Formula	Symmetry	System	Method	Result	experimental value
rhombohedral Zr2AuGa3	#166	-1.2% isotropic strain within the (11-20) plane	r2SCAN meta-GGA	lattice parameter along the a axis 5.260 angstrom; cell parameter along the c axis 12.76 angstrom; density 9.494 g/cc; mean NN distance 2.765 angstrom; distance from zirconium to the closest atom in its first coordination shell 3.065 angstrom; d_max from Zr to its first coordination shell 3.261 angstrom	-
β-PbO	Pbcm	+2.4% biaxial strain in the (100) plane	r2SCAN+rVV10	lattice parameter along the a axis 5.842 angstrom; unit cell dimension b 5.635 angstrom; cell parameter along the c axis 4.834 angstrom; density 9.316 g/cc; mean NN distance 2.229 angstrom; distance from oxygen to the closest atom in its first coordination shell 2.229 angstrom	PbO (Pbcm): a = 5.876, b = 5.476, c = 4.743 Å (diffraction, on the paper's own axes); unstrained PbO (yellow, orthorhombic (massicot), Pbcm): density 9.64 g/cm³ (303 K, X-ray)
monoclinic VMoB2	#6	-	r2SCAN meta-GGA	lattice parameter along the a axis 3.100 angstrom; unit cell dimension b 3.025 angstrom; cell parameter along the c axis 4.408 angstrom; density 7.228 g/cc; mean NN distance 2.046 angstrom	-
Mo2Co3Al	Cmmm	at 6 GPa	r2SCAN meta-GGA	lattice parameter along the a axis 4.167 angstrom; unit cell dimension b 12.90 angstrom; cell parameter along the c axis 2.682 angstrom; density 9.113 g/cc; mean NN distance 2.406 angstrom; distance from aluminum to the closest atom in its first coordination shell 2.309 angstrom	-
orthorhombic Mg4La2AuAg	#38	+2.4% isotropic strain within the (010) plane	r2SCAN meta-GGA	lattice parameter along the a axis 8.345 angstrom; unit cell dimension b 13.47 angstrom; cell parameter along the c axis 10.83 angstrom; density 5.568 g/cc; mean NN distance 2.914 angstrom; distance from silver to the closest atom in its first coordination shell 2.845 angstrom	-
MgCd6S7	R3m	+0.75% biaxial strain in the (0001) plane	HSE06 hybrid DFT	lattice parameter along the a axis 4.178 angstrom; cell parameter along the c axis 70.36 angstrom; density 4.325 g/cc; mean NN distance 2.533 angstrom; distance from cadmium to the closest atom in its first coordination shell 2.550 angstrom; d_max from Cd to its first coordination shell 2.559 angstrom	-
orthorhombic Ru3NiAl4	#65	+1.6% strain applied along the [001] axis	r2SCAN meta-GGA	lattice parameter along the a axis 5.847 angstrom; unit cell dimension b 11.69 angstrom; cell parameter along the c axis 3.049 angstrom; density 7.490 g/cc; mean NN distance 2.544 angstrom; distance from nickel to the closest atom in its first coordination shell 2.583 angstrom	-
monoclinic MgGd2FeO6	#12	at 6 GPa	DFT (PBEsol)	lattice parameter along the a axis 9.101 angstrom; unit cell dimension b 5.221 angstrom; cell parameter along the c axis 5.353 angstrom; density 7.815 g/cc; mean NN distance 1.944 angstrom; average Gd-site bond length (5 nearest neighbors) 2.323 angstrom	-
monoclinic Ca2ScAgS4	#10	-	HSE06 hybrid DFT	lattice parameter along the a axis 6.676 angstrom; unit cell dimension b 3.920 angstrom; cell parameter along the c axis 6.845 angstrom; density 3.549 g/cc; mean NN distance 2.690 angstrom; lattice angle β of the conventional cell 109.4 degrees	-
hexagonal NiCo5Ge3	#193	-	DFT (PBEsol)	lattice parameter along the a axis 6.875 angstrom; cell parameter along the c axis 4.942 angstrom; density 9.379 g/cc; mean NN distance 2.349 angstrom; distance from germanium to the closest atom in its first coordination shell 2.287 angstrom; d_max from Ge to its first coordination shell 2.682 angstrom	-
trigonal Pb2H3Br	#164	-	r2SCAN meta-GGA	lattice parameter along the a axis 4.152 angstrom; cell parameter along the c axis 7.208 angstrom; density 7.673 g/cc; mean NN distance 2.434 angstrom	-
orthorhombic SrCaMg2Ag4	#25	-1.2% isotropic strain within the (010) plane	r2SCAN meta-GGA	lattice parameter along the a axis 4.696 angstrom; unit cell dimension b 7.217 angstrom; cell parameter along the c axis 5.703 angstrom; density 5.222 g/cc; mean NN distance 2.893 angstrom; distance from calcium to the closest atom in its first coordination shell 3.128 angstrom	-